Computed values

DFT-PBE run on Co3Sn2 in R-3m, +4.5% biaxial strain in the (0001) plane, other dimensions held finished: total magnetic moment per atom = 0.36 μB/atom
SCAN run on AuNa3O in Pm-3m, No. 221 finished: lowest zone-centre optic mode frequency (negative when imaginary) = 83.82 cm^-1
DFT-PBEsol run on InSc2N3 in Immm, No. 71 finished: GH = 127.5 GPa, VRH Young's modulus = 315.4 GPa, isotropic Poisson ratio (VRH) = 0.237, speed of sound (longitudinal, polycrystalline) = 7.950 km s⁻¹, polycrystalline shear wave velocity = 4.667 km s⁻¹
DFT-r2SCAN run on PtAg3 in Pm-3m, No. 221, biaxially strained by +2.25% in the (001) plane (remark: doubtful) finished: DOS near EF (about ±0.2 eV) = 0.243 states/eV per atom
DFT-PBE run on Si3C5 in P-43m finished: lowest zone-centre optic mode frequency (negative when imaginary) = 383.4 cm^-1
DFT-r2SCAN run on wurtzite mercury(II) telluride in P6_3mc, No. 186, pressurized to 0.5 GPa finished: enthalpy relative to the P3221 phase = -19.25 meV/atom
DFT-PBE run on NbZr3C4 in R-3m, No. 166, biaxially strained by +0.5% in the (0001) plane finished: unit cell dimension a = 3.303 Å, unit-cell parameter c = 32.15 Å, mass density = 6.801 g/cm³, mean nearest-neighbour distance = 2.318 Å, shortest Nb nearest-neighbour distance = 2.281 Å, maximum first-shell Nb–neighbour separation r_max = 2.281 Å
EAM (force field) run on Co7Fe3 in Amm2, No. 38, biaxially strained by -2% in the (001) plane finished: total energy per atom referenced to zero strain = 6.957 meV/atom, direction-averaged in-plane stress σip (positive for tension) = -5.208 GPa
MS2 run on ordered Sn0.25Si0.75C in P-43m, No. 215 finished: me* = 0.51 m0
DFT-r2SCAN run on Nb8CN7 in C2/m, No. 12, uniaxial strain ε = -1% along [100] finished: mean atomic volume = 10.7 Å³/atom
SCAN run on In2Ba3O6 in I4/mmm, No. 139, uniaxial strain ε = +1.2% along [001] finished: computed band gap Eg = 1.30 eV; vs measured: unstrained In2Ba3O6 (tetragonal, I4/mmm): band gap = 2.8 eV (powder)
LDA+U run on RbCaF3 in Pm-3m finished: lowest zone-centre optic mode frequency (negative when imaginary) = 54.48 cm^-1, orientationally averaged electronic relative permittivity εr,∞ = 2.245, orientationally averaged refractive index in the long-wavelength limit = 1.498, refractive index difference ne − no = 0.000